Calculated properties

chalcopyrite magnesium germanium diarsenide, -1.2% biaxial strain in the (100) plane by HSE06 -> lattice parameter c 10.97 Å, theoretical density 4.214 g/cm^3, mean nearest-neighbour distance 2.470 Å, shortest Mg–X distance (X in the first shell) 2.604 Å, distance from Mg to its farthest first-shell neighbor 2.607 Å, strain perpendicular to the (100) plane 1.181 %
KTlCl4 (I41/a), +3% biaxial strain in the (100) plane by HSE06 -> lattice parameter c 16.18 Å, theoretical density 3.200 g/cm^3, mean nearest-neighbour distance 2.583 Å, shortest Cl–X distance (X in the first shell) 2.446 Å, distance from Cl to its farthest first-shell neighbor 2.448 Å, strain perpendicular to the (100) plane -2.657 %; vs expt.: unstrained KTlCl4 (I41/a): a = 6.892, c = 15.327 Å (diffraction)
TlInB₂O₆ (#148), -1% biaxial strain in the (11-20) plane by r2SCAN -> lattice parameter c 15.65 Å, theoretical density 6.647 g/cm^3, mean nearest-neighbour distance 1.540 Å, shortest In–X distance (X in the first shell) 2.146 Å, distance from In to its farthest first-shell neighbor 2.171 Å, strain perpendicular to the (112̄0) plane 0.883 %
Ca₂Au₅Al₂ (#123), -1% biaxial strain in the (100) plane by r2SCAN -> lattice parameter c 8.540 Å, theoretical density 10.25 g/cm^3, mean nearest-neighbour distance 2.701 Å, shortest Au–X distance (X in the first shell) 2.509 Å, distance from Au to its farthest first-shell neighbor 3.258 Å, strain perpendicular to the (100) plane 1.079 %
Pt3CuNiAl3 (I4mm), -1% biaxial strain in the (100) plane by r2SCAN -> lattice parameter c 14.36 Å, theoretical density 11.82 g/cm^3, mean nearest-neighbour distance 2.508 Å, shortest Ni–X distance (X in the first shell) 2.501 Å, distance from Ni to its farthest first-shell neighbor 2.851 Å, strain perpendicular to the (100) plane 1.030 %
Mg5SSeTe3 (R3m), +2.4% uniaxial strain along [1-100] by HSE06 -> lattice parameter c 53.59 Å, theoretical density 3.409 g/cm^3, mean nearest-neighbour distance 2.625 Å, shortest S–X distance (X in the first shell) 2.440 Å, distance from S to its farthest first-shell neighbor 2.640 Å, avg. transverse strain ε_T -0.756 %
CdZn₂O₃ (#156), +1.5% biaxial strain in the (10-10) plane by r2SCAN -> lattice parameter c 16.96 Å, theoretical density 6.012 g/cm^3, mean nearest-neighbour distance 2.020 Å, shortest Cd–X distance (X in the first shell) 2.167 Å, distance from Cd to its farthest first-shell neighbor 2.218 Å, strain perpendicular to the (101̄0) plane -1.884 %
Ti₂InN (#160), -1.5% biaxial strain in the (11-20) plane by r2SCAN -> lattice parameter c 20.88 Å, theoretical density 6.625 g/cm^3, mean nearest-neighbour distance 2.286 Å, shortest In–X distance (X in the first shell) 2.937 Å, distance from In to its farthest first-shell neighbor 3.094 Å, strain perpendicular to the (112̄0) plane 0.993 %; vs expt.: unstrained Ti2InN (P63/mmc): density 6.54 g/cm³ (theoretical density from lattice parameters)
V₃Ir₂ (#123) by r2SCAN (remark: doubtful) -> lattice parameter c 17.14 Å
Fe₅Co₂Pt₂Ni (#99), +2.4% biaxial strain in the (100) plane by PBEsol -> lattice parameter c 16.99 Å, theoretical density 11.43 g/cm^3, mean nearest-neighbour distance 2.511 Å, shortest Ni–X distance (X in the first shell) 2.494 Å, distance from Ni to its farthest first-shell neighbor 2.747 Å, strain perpendicular to the (100) plane -1.863 %
ordered Cs₁.₅Na₁.₅As (#156) by HSE06 (remark: doubtful: two programs disagree under PBEsol) -> lattice parameter c 13.50 Å